First-principles data

When SbSBr (Pnma) is measured, the band gap is 2.2 eV. We ran HSE06 on SbSBr [Pmmn] and found that its calculated energy gap is 0.96 eV.
Experimentally, Ta2O5 (phase not stated) has a band gap of 4.0 eV. We ran r2SCAN+rVV10 on lambda-Ta2O5 [Pbam] and found that its calculated energy gap is 2.68 eV.
In the lab, YN (Fm-3m) shows a band gap of 1.5 eV. When B1 YN is calculated with DD-r2SCANH with spin-orbit coupling, the calculated energy gap is 1.14 eV.
When CuTe2 (Pa-3) is measured, the band gap is 0 eV (a metal, no gap). When CuTe2 [P-3m1] is calculated with r2SCAN+rVV10, the calculated energy gap is 0.00 eV.
When K3HTe [Pm-3m] is calculated with HSE06, the calculated energy gap is 3.90 eV.
When AgTlSb2Te4 [C2/m] is calculated with HSE06, the calculated energy gap is 0.19 eV.
When NbCsS2 [P6_3/mmc] is calculated with r2SCAN, the calculated energy gap is 0.00 eV.
We ran HSE06 on K4Te3 [R-3m] and found that its calculated energy gap is 2.04 eV.
When Mn8Al3B6 [Cmmm] (no spin) is calculated with r2SCAN, the calculated energy gap is 0.00 eV.
Experimentally, TiAg2Cs2S4 (P42/mcm) has an optical gap of 2.44 eV (at an unstated temperature, from optical measurements). We ran HSE06 on TiAg2Cs2S4 [P4_2/mcm] and found that its calculated energy gap is 2.38 eV.
When HgAsO3 [P-31m] is calculated with HSE06, the calculated energy gap is 2.55 eV.
When LiBH4 [P2_13] is calculated with r2SCAN, the calculated energy gap is 6.72 eV.
We ran HSE06 on NaIO3·H2O [P1] and found that its calculated energy gap is 4.65 eV.
We ran HSE06 with spin-orbit coupling on PtHgS2 [C2/m] and found that its calculated energy gap is 1.69 eV.
We ran HSE06 with spin-orbit coupling on SnLa2S4 [Cc] and found that its calculated energy gap is 2.06 eV.
We ran HSE06 on AlSiSbTe [P3m1] and found that its calculated energy gap is 1.45 eV.